When CuPt-ordered AsGa$_{2}$Sb (space group R3m) is calculated with RPBE, the density of states within about 0.4 eV of the Fermi energy is 0.040 states/eV per atom.

We ran HSEsol on beta-gallium oxide (space group C2/m) and found that its theoretical band gap E$_{g}$ is 4.02 eV. Measurements on it find a band gap of 4.9 eV (direct).

When a thin (10$\bar{1}$0)-oriented layer of InN$_{3}$Sc$_{2}$ (about 11 Å thick ({211} on the underlying cubic axes), with Sb for the outermost N) is calculated with PBE+rVV10L, the electron work function is 3.87 eV.

We ran GGA-PBEsol on a Cd atom occupying an Al lattice site (Cd$_\text{Al}$) (site 2 of 2) in Al$_{3}$As$_{4}$Ga (space group P$\bar{3}$m1) (1 in 12) and found that its density of states within about 0.4 eV of the Fermi energy is 0.339 states/eV per atom.

We ran RPBE on a Cd atom occupying a Na lattice site (Cd$_\text{Na}$) in NaO$_{4}$Pd$_{3}$ (space group Pm$\bar{3}$n) (1 in 4) (remark: doubtful: it includes the strain energy of another functional's geometry) and found that its ΔE$_{sub}$ is 0.67 eV.

We ran LDA on a (010)-oriented Al$_{3}$AsSb$_{2}$ surface (space group Imm2) (19.0 Å film) and found that its theoretical minimum vertical band gap is 0.955 eV.

When a S atom occupying a Sb lattice site (S$_\text{Sb}$) (site 5 of 5) in Al$_{4}$InSb$_{5}$ (space group Cm) (1 in 15) is calculated with r²SCAN (remark: doubtful), the net spin magnetisation per cell is 0.334 μB and the highest spin magnetic moment among all atomic sites is 0.077 μB.

We ran AM05 on a neutral Ir-on-Al antisite defect (Ir$_\text{Al}$) in CsCl-type AlIr (32-atom cell, Al-rich) (remark: doubtful: it includes the strain energy of another functional's geometry) and found that its E$_{f}$ is 5.71 eV.

When the (110) surface of RuFe2Ni (space group P4/mmm) (8.4 Å film) is calculated with r²SCAN (remark: doubtful: it includes the strain energy of another functional's geometry), the surface formation energy is 2.24 J/m2.

We ran GGA-PBEsol on Mg4AsBr4Cl (space group P-6) and found that its static dielectric constant κ is 10.9.

When a (110)-oriented AlGaTa$_{2}$ surface (space group Pmmm) (11.6 Å film) is calculated with r²SCAN, the density of states within about 0.2 eV of the Fermi energy is 0.475 states/eV per atom.

We ran GGA-PBEsol on a (110)-oriented half-Heusler BiCuMg surface (6.7 Å film) and found that its electron work function is 4.20 eV.

We ran r²SCAN+rVV10 on an atomically thin sheet of 3R-tungsten disulfide (1 layer) (remark: doubtful) and found that its hole effective mass m$_{h}$* harmonically averaged over directions is 0.396 m0.

We ran r²SCAN on RuCo2NiSi8 (space group Pmmm) and found that its theoretical band gap E$_{g}$ is 0.00 eV.

We ran WC on a (100)-oriented ORb surface (space group Immm) (4.2 Å film) (remark: doubtful: it includes the strain energy of another functional's geometry) and found that its surface formation energy is 0.34 J/m2.

When BiFe$_{4}$Sb$_{3}$V$_{4}$ (space group P$\bar{4}$3m) is calculated with TPSS (remark: doubtful: it includes the strain energy of another functional's geometry), the ΔE$_{mix}$ vs. F$\bar{4}$3m VFeSb and F$\bar{4}$3m VFeBi is 4.267 meV/atom.

We ran LDA on SnGeSi4 (space group C2221) (remark: doubtful: it relaxed to a cell whose proportions differ from the given one's by over 8%) and found that its average electron effective mass is 0.26 m0.

When BaSrMnSnO6 (space group P3m1) is calculated with PBEsol+U, the highest spin magnetic moment among all atomic sites is 2.903 μB.

When a thin (001)-oriented layer of GeRuTi (about 12 Å thick (on the ordered crystal's own axes), with Si for the outermost Ti) is calculated with GGA-PBEsol, the electron work function is 5.03 eV.

When a neutral Ge-on-Si antisite defect (Ge$_\text{Si}$) (next to 1 Ge and 3 Si) in GeSi$_{7}$ (space group P$\bar{4}$3m) (32-atom cell, Ge-rich) is calculated with LDA (remark: doubtful: it includes the strain energy of another functional's geometry), the E$_{f}$ is -0.01 eV.

When a B atom occupying a C lattice site (B$_\text{C}$) (site 1 of 2) in C$_{2}$Ge$_{2}$Si$_{5}$Sn (space group R3m) (16.7% B) is calculated with LDA, the density of states within about 0.4 eV of the Fermi energy is 0.165 states/eV per atom.

When a (110)-oriented chalcopyrite zinc tin phosphide surface (space group I$\bar{4}$2d) (6.0 Å film) is calculated with GGA-PBEsol, the avg. NN distance r$_{NN}$ is 2.379 Å, the film thickness t from the outermost nuclear positions is 4.419 Å and the shortest interatomic contact is 2.321 Å.

We ran r²SCAN+rVV10 on a (010)-oriented titanium monosilicide surface (space group Cmmm) (10.3 Å film) and found that its electron work function is 3.69 eV.

We ran MACE-MPA-0 (machine-learned potential) on Ga$_{4}$PSb$_{3}$ (space group Cm) and found that its mean atomic volume is 27.3 Å3/atom.

We ran AM05 on VHfZrNbO8 (space group I-4, #82) (remark: doubtful: it includes the strain energy of another functional's geometry) and found that its formation energy per atom is -3.08 eV/atom.

We ran r²SCAN0 on K$_{6}$O$_{7}$Si$_{2}$ (space group P2$_{1}$/c) and found that its theoretical max. energy gap near E$_{F}$ is 6.316 eV and its theoretical electronic gap between occupied and empty levels is 6.316 eV.

When InN$_{3}$ScY (space group P$\bar{3}$m1) is calculated with GGA-PBEsol, the length of lattice vector a is 3.322 Å and the c-axis length is 15.90 Å.

We ran HSE on an atomically thin sheet of Al$_{3}$GaN$_{4}$ (remark: doubtful: it includes the strain energy of another functional's geometry) and found that its E$_{mix}$ (reference: AlN and GaN sheets of the same type) is 2.416 meV/atom.

We ran r²SCAN+D3(BJ) on an atomically thin sheet of HfSe$_{8}$TiZr$_{2}$ (space group P2/m) (1 layer) and found that its E$_{vac}$ − E$_{CBM}$ is 5.34 eV.

We ran PET-MAD-S 1.6+D3(BJ) (machine-learned potential) on CdS$_{4}$SiZn (space group Imma) and found that its Debye characteristic temperature from elastic data is 317.2 K.

When the (11-20) surface of GaSe (space group P63/mmc) (5.8 Å film) is calculated with PBE+SOC, the electron work function is 5.04 eV. Experiment gives GaSe (P-6m2) a work function of 5.2 eV (ultraviolet photoemission in ultrahigh vacuum).

When an atomically thin sheet of MoSSe (space group P$\bar{3}$m1) (1 layer) is calculated with GGA-PBEsol, the theoretical band gap E$_{g}$ is 1.66 eV. Measurements on MoSSe (P3m1) find an optical gap of 1.78 eV (film, 1 layer, 0 K, photoluminescence of the neutral exciton).